DFT-PBEsol run on B1 lead(II) telluride, (110)-oriented surface, slab thickness = 9.2 Å finished: EA = 3.94 eV [experiment: PbTe (Fm-3m): electron affinity = 4.6 eV (photoemission)]
DFT-PBE run on Cd2ZnSeSTe in Pmm2, neutral Zn vacancy (next to 2 S and 2 Te), 24-atom cell (remark: doubtful: the moment doesn't fit the electron count, so bands are partly filled on this k-mesh) finished: M_tot per cell = 0.666 μB, largest local magnetic moment (spin contribution) = 0.060 μB